barium ruthenium tin oxide Ba₂RuSnO₆ in P4/mmm by PBE => mass density 7.063 g/cm3, average nearest-neighbor distance 2.207 Å, unit-cell edge length a 4.083 Å, unit-cell parameter c 8.326 Å, avg. NN distance at the Ba site (12 neighbors) 2.906 Å
intermetallic RhCo₂Ni in P4/mmm by PBEsol => mass density 10.22 g/cm3, average nearest-neighbor distance 2.477 Å, unit-cell edge length a 2.539 Å, unit-cell parameter c 7.039 Å, avg. NN distance at the Rh site (12 neighbors) 2.562 Å
Pb₂CGe in Pmn2₁ by LDA => mass density 8.865 g/cm3, average nearest-neighbor distance 2.369 Å, unit-cell edge length a 3.974 Å, b-axis lattice constant 8.219 Å, unit-cell parameter c 5.723 Å, average distance from the Pb site to its first coordination shell 2.316 Å
Bi4PO4Br in C2/m by PBE => mass density 8.455 g/cm3, average nearest-neighbor distance 2.410 Å, unit-cell edge length a 12.75 Å, b-axis lattice constant 3.887 Å, unit-cell parameter c 8.222 Å, conventional-cell β 102.9 deg
lanthanum scandium aluminum oxide LaScAl₂O₆ in R32 by LDA => mass density 5.571 g/cm3, average nearest-neighbor distance 1.943 Å, unit-cell edge length a 5.207 Å, unit-cell parameter c 12.71 Å, avg. NN distance at the Sc site (3 neighbors) 2.084 Å
tantalum tungsten platinum selenide TaW₂PtSe₈ in P6̄m2 by PBE+D3(BJ) => mass density 9.345 g/cm3, average nearest-neighbor distance 2.555 Å, unit-cell edge length a 3.353 Å, unit-cell parameter c 25.10 Å, avg. NN distance at the Pt site (6 neighbors) 2.543 Å
iron arsenide in P6₃/mmc by PBEsol => mass density 7.998 g/cm3, average nearest-neighbor distance 2.405 Å, unit-cell edge length a 3.600 Å, unit-cell parameter c 4.838 Å, avg. NN distance at the Fe site (8 neighbors) 2.408 Å [experiment: FeAs (Pnma): density = 7.85 g/cm³ (300 K)]
strontium palladium magnesium oxide Sr₂PdMgO₄ in P4/mmm by PBEsol => mass density 4.441 g/cm3, average nearest-neighbor distance 2.078 Å, unit-cell edge length a 3.868 Å, unit-cell parameter c 9.246 Å, avg. NN distance at the Mg site (2 neighbors) 1.854 Å
V₂S₃Te in P3m1 by PBE+D3(BJ) => mass density 4.973 g/cm3, average nearest-neighbor distance 2.400 Å, unit-cell edge length a 3.228 Å, unit-cell parameter c 12.05 Å, avg. NN distance at the V site (6 neighbors) 2.433 Å
barium aluminum tantalate in P4/mmm by PBE => mass density 7.303 g/cm3, average nearest-neighbor distance 2.148 Å, unit-cell edge length a 4.033 Å, unit-cell parameter c 8.089 Å, avg. NN distance at the Ba site (12 neighbors) 2.860 Å
wurtzite CdTe in P63mc by PBEsol => mass density 5.884 g/cm3, average nearest-neighbor distance 2.801 Å, unit-cell edge length a 4.569 Å, unit-cell parameter c 7.494 Å, min. NN distance for Cd 2.801 Å [experiment: density = 5.9 g/cm³ (wurtzite, 300 K), a = 4.57, c = 7.47 Å]
intermetallic YZn₅ in P6/mmm by PBEsol => mass density 7.083 g/cm3, average nearest-neighbor distance 2.632 Å, unit-cell edge length a 5.224 Å, unit-cell parameter c 4.124 Å, avg. NN distance at the Y site (18 neighbors) 3.224 Å [experiment: a = 5.185, c = 4.382 Å (diffraction)]
cadmium mercury sulfide CdHg₂S₃ in C222 by LDA => mass density 6.868 g/cm3, average nearest-neighbor distance 2.510 Å, unit-cell edge length a 5.817 Å, b-axis lattice constant 17.45 Å, unit-cell parameter c 5.811 Å, avg. NN distance at the S site (4 neighbors) 2.518 Å
TaSb₂PO₁₀ in Amm2 by PBEsol => mass density 4.964 g/cm3, average nearest-neighbor distance 1.779 Å, unit-cell edge length a 6.742 Å, b-axis lattice constant 6.711 Å, unit-cell parameter c 9.100 Å, avg. NN distance at the P site (5 neighbors) 1.663 Å
rubidium lanthanum hafnium sulfide RbLaHf₂S₆ in P4/mmm by PBEsol => mass density 5.406 g/cm3, average nearest-neighbor distance 2.646 Å, unit-cell edge length a 4.921 Å, unit-cell parameter c 9.816 Å, avg. NN distance at the Hf site (6 neighbors) 2.475 Å
Mg₂STe in P3m1 by PBEsol => mass density 3.140 g/cm3, average nearest-neighbor distance 2.553 Å, unit-cell edge length a 4.276 Å, unit-cell parameter c 13.91 Å, avg. NN distance at the Mg site (4 neighbors) 2.624 Å
B2 NiAl in Pm-3m by r2SCAN => mass density 6.070 g/cm3, average nearest-neighbor distance 2.478 Å, unit-cell edge length a 2.862 Å, avg. NN distance at the Ni site (8 neighbors) 2.478 Å [experiment: density = 5.9 g/cm³ (B2), a = 2.88 Å (B2, kappa-iii precipitate in cast nickel-aluminium bronze)]
In₅GaPBi₅ in Pmm2 by PBE+D3(BJ) => mass density 8.594 g/cm3, average nearest-neighbor distance 2.993 Å, unit-cell edge length a 4.776 Å, b-axis lattice constant 4.779 Å, unit-cell parameter c 14.56 Å, avg. NN distance at the P site (4 neighbors) 2.773 Å
HfWTiO6 in Imm2 by PBE => mass density 9.123 g/cm3, average nearest-neighbor distance 2.120 Å, unit-cell edge length a 3.516 Å, b-axis lattice constant 4.965 Å, unit-cell parameter c 10.56 Å, avg. NN distance at the W site (8 neighbors) 2.128 Å
ZrHf₂GeO₈ in P2 by r2SCAN => mass density 6.863 g/cm3, average nearest-neighbor distance 1.971 Å, unit-cell edge length a 5.515 Å, b-axis lattice constant 5.525 Å, unit-cell parameter c 5.836 Å, conventional-cell β 118.0 deg
cobalt antimony sulfide in P2₁3, -1.6% equibiaxial strain in (001) by PBEsol => mass density 7.608 g/cm3, average nearest-neighbor distance 2.322 Å, shortest center-to-vertex distance in the S coordination polyhedron 2.250 Å, maximum distance from S to its first-shell neighbors 2.512 Å, lattice strain Δd/d0 of the (001) planes 0.669 % [experiment: CoSbS (ullmannite type, P213): density = 7.08 g/cm³ (298 K, high-pressure modification, X-ray density)]
PbSiCSn in P3m1 by rev-vdW-DF2 => mass density 7.416 g/cm3, average nearest-neighbor distance 2.347 Å, unit-cell edge length a 3.254 Å, unit-cell parameter c 26.82 Å, average distance from the Pb site to its first coordination shell 3.320 Å
PtNiCo2 in C2/m by PBEsol => mass density 13.14 g/cm3, average nearest-neighbor distance 2.483 Å, unit-cell edge length a 8.436 Å, b-axis lattice constant 2.593 Å, unit-cell parameter c 4.367 Å, conventional-cell β 100.6 deg
lanthanum yttrium titanium oxide LaYTi₂O₆ in P4/mmm by PBE => mass density 5.780 g/cm3, average nearest-neighbor distance 2.120 Å, unit-cell edge length a 5.550 Å, unit-cell parameter c 3.913 Å, avg. NN distance at the Ti site (6 neighbors) 1.960 Å